Simulation summary

r2SCAN meta-GGA run on Rh4Zr3 in R-3 finished: mean atomic volume = 17 Å3/atom
HSE06 hybrid DFT run on Ca6BaO7 in Immm finished: mean atomic volume = 15 Å3/atom
r²SCAN+rVV10 run on BiSeI in Cmc21 finished: mean atomic volume = 36 Å3/atom; vs measured: BiSeI (Pnma): volume 32.34 Å³/atom (293 K, diffraction)
r2SCAN meta-GGA run on L10 PdCo finished: mean atomic volume = 13 Å3/atom
r2SCAN meta-GGA run on Co2MgLuB8 in Amm2 finished: mean atomic volume = 9 Å3/atom
r²SCAN+rVV10 run on HgCa2F6 in P-3m1 finished: mean atomic volume = 14 Å3/atom
r²SCAN+rVV10 run on HgI4 in C2/c finished: mean atomic volume = 42 Å3/atom
r²SCAN+rVV10 run on BiBa4NTe in I4mm finished: mean atomic volume = 37 Å3/atom
r²SCAN+rVV10 run on SnRe3SbAs5 in Fmm2 finished: mean atomic volume = 18 Å3/atom
DFT (PBE) run on La3SrTe2 in I4mm finished: mean atomic volume = 33 Å3/atom
r²SCAN+rVV10 run on Mo2LiTe4F in P63/mmc finished: mean atomic volume = 23 Å3/atom
r2SCAN meta-GGA run on CsNaAc2O4 in R3m finished: mean atomic volume = 21 Å3/atom
r²SCAN+rVV10 run on PbRh3B2 in P6/mmm finished: mean atomic volume = 13 Å3/atom
r²SCAN+rVV10 run on Bi2Zr3Sb in Cmcm finished: mean atomic volume = 24 Å3/atom
r2SCAN meta-GGA run on Cd3Hg2Ca in P6/mmm finished: mean atomic volume = 24 Å3/atom
r2SCAN meta-GGA run on AlLuF6 in Pn-3 finished: mean atomic volume = 15 Å3/atom